DFT results

Crystal, Space group, System, Functional, Remark, Result
Ag8Cd4Ge3NbTe12Se4, "Cm, monoclinic", -, r2SCAN+rVV10, the magnetic order is undecided, maximum local magnetic moment 0.61 μB; saturation magnetic polarisation J_s 0.01 T; energy advantage of parallel spin alignment over the best alternative arrangement -11 meV per magnetic atom
lithium magnesium germanate, "Pmn21, orthorhombic", -, "a hybrid's calculation of manganese's light (HSE06 ΔSCF on r2SCAN+U's structure, scaled to measurement)", -, E_em(Mn²⁺) 2.33 eV
Y3Zr2N4, P-3m1, -, r2SCAN+D4, -, formation energy per atom -1.8 eV atom⁻¹
TlCu3S2, "C2/m, monoclinic", -, "the study of doping limits (r2SCAN+rVV10, against HSE06's band edges)", -, n-type pinning energy below the CBM 0.74 eV; p-type dopability limit above the valence band edge -0.38 eV
Li3Pd3Be2, P4mm, -, r²SCAN, -, crystallographic density D_x 5.82 g/cc; formation energy ΔE_cp relative to the most competing phases 69 meV atom⁻¹; E_coh per atom 3.46 eV atom⁻¹; electronic DOS g(E_F) 0.29 per eV per atom
BaTeS3, "Pnma, orthorhombic", -, DD-RSH-CAM with spin-orbit coupling, -, calculated DD-RSH-CAM minimum direct gap minus fundamental gap 0.22 eV
ferroelectric lithium tantalate, -, neutral O vacancy, r²SCAN, -, total magnetic moment difference (cell with one vacancy minus perfect cell) 0.00 μB
Cu3Au-type TiZn3, -, -, r²SCAN, -, formation energy per atom -0.2 eV atom⁻¹
Mg2CdS3, "Fdd2, orthorhombic", -, HSE, -, calculated lowest direct bandgap 3.61 eV; calculated E_g (with SOC) 3.59 eV
Li2RhCu, "Pmmm, orthorhombic", -, r2SCAN+rVV10, -, average formation energy E_f for a vacancy set 0.97 eV
SrCa3O4, Pm-3m, -, r2SCAN0, -, calculated bandgap 6.1 eV
1T-palladium ditelluride, -, (0001) slab, RPBE, -, DFT (RPBE) adsorption energy for O* 1.92 eV; adsorption energy of CO calculated with the RPBE functional -0.01 eV; E_ads(O) − E_ads(CO) (RPBE) 1.927 eV